compound	symmetry	functional	result	experimental value
Eu2CaH6	P-62m	r2SCAN+rVV10	maximum atomic magnetic moment μ_max 6.58 Bohr magnetons; magnetization 1.44 T; magnetic energy difference ΔE = E_other − E_FM (lowest-energy other order) 3 meV per magnetic atom	-
BiBaF5	R3m	PBE0	E_form -3.06 eV per atom	-
BeSrGeO4	P63	HSE06	E_form -2.49 eV per atom	-
Ti3N4	C2/m	derived from r2SCAN and from the RPA on formation and cohesion (on PBEsol's orbitals)	shift in formation energy E_f on going from DFT to RPA 0.25 eV per atom	-
FeCsF3	C2/m	r2SCAN+rVV10	cell volume per atom 16.1 Å³/atom	FeCsF3 (P63/mmc): volume = 16.31 Å³/atom (diffraction)
LuLiO2	I41/amd	PBEsol, at the ground state's structure	estimated E_C − E_5d(Ce³⁺) -0.04 eV	-
Pt2GdSi2	P4/nmm	r2SCAN	cell volume per atom 17.3 Å³/atom	volume = 17.17 Å³/atom (diffraction)
Rb2LiLuSb2	P-4m2	r2SCAN	net magnetization 0.00 Bohr magnetons per atom	-
RhNa3H4	Cmcm	r2SCAN	E_form -0.34 eV per atom	-
CuB2O4	I-42d	r2SCAN	cell volume per atom 8.8 Å³/atom	volume = 8.90 Å³/atom (diffraction)
InIrLa	Pnma	r2SCAN	K_0 102 GPa	-
VO	P63/mmc	r2SCANh	maximum atomic magnetic moment μ_max 2.09 Bohr magnetons; magnetization 0.00 T; magnetic energy difference ΔE = E_other − E_FM (lowest-energy other order) -599 meV per magnetic atom	-
Ga4Co7Mo2Nb2	P-421m	r2SCAN	D_calc 8.98 g/cm3; formation energy with respect to competing phases 71 meV/atom; energy of cohesion 4.75 eV per atom; electronic density of states at the Fermi level N(E_F) 0.23 per eV per atom	-
Ba2CsCl5	I4/mcm	PBE	net magnetization 0.00 Bohr magnetons per atom	-
Cs3KPb4	P-4n2	r2SCAN	D_calc 5.07 g/cm3; formation energy with respect to competing phases 94 meV/atom; energy of cohesion 2.07 eV per atom	-
Np2AsTe	P4/mmm	PBE	D_calc 10.11 g/cm3; formation energy with respect to competing phases 80 meV/atom; energy of cohesion 4.54 eV per atom; electronic density of states at the Fermi level N(E_F) 2.83 per eV per atom	-
SbAsS3	P21/c	HSE06	calculated lowest direct bandgap 2.48 eV	-
B5SeS4	P-1	r2SCAN	clamped-ion permittivity ε_∞ computed with the r2SCAN functional 5.72	-
CsKCu4P2	R3m	HSE06	E_form -0.30 eV per atom	-
Tc2LaKO6	Pmma	r2SCAN	cell volume per atom 12.4 Å³/atom	-
BiB2O3F3	P1	the Bethe-Salpeter equation (on r2SCAN's bands)	S_1 exciton binding energy (BSE) 1.355 eV; energy separation from S_1 to the first bright excitonic state 212 meV; total oscillator strength of the lowest bright exciton 0.60 per nm³; polarization-maximized oscillator strength of the lowest bright excitonic transition 1.8 per nm³; E(S_1) − E(T_1) 383.4 meV	-
Tb2PdAl3	Pmna	PBE	cell volume per atom 19.8 Å³/atom	-
La2AgO4	I4/mmm	HSE06	D_calc 7.03 g/cm3; formation energy with respect to competing phases 58 meV/atom	-
MnCoF4	C2/m	r2SCAN+U	net magnetization 0.83 Bohr magnetons per atom	-
GaCoPt2	I4/mmm	r2SCAN	maximum atomic magnetic moment μ_max 2.04 Bohr magnetons; magnetization 0.46 T; absolute spin polarisation at the Fermi level 6 %; magnetic energy difference ΔE = E_other − E_FM (lowest-energy other order) 67 meV per magnetic atom	-
PdNaKF4	Pmmm	GW (G0W0 from HSE06)	calculated E_g 5.48 eV	-
MnTe	P4222	r2SCAN+rVV10	E_form -0.45 eV per atom	MnTe (P63/mmc): formation enthalpy = -26.6 kcal/mol (298 K, calorimetry)
RuCrSr2O6	C2/m	r2SCAN	maximum atomic magnetic moment μ_max 2.15 Bohr magnetons; magnetization 0.00 T; magnetic energy difference ΔE = E_other − E_FM (lowest-energy other order) -286 meV per magnetic atom	-
RuNi2Li3O6	C2	r2SCAN+U	cell volume per atom 8.8 Å³/atom	-
Na2SiN2	I-42d	HSE06	E_form -0.56 eV per atom	-
HgLi4S3	C2/m	HSE06	calculated E_g 3.78 eV	-
GaSrBO4	Cc	r2SCAN	E_form -2.65 eV per atom	-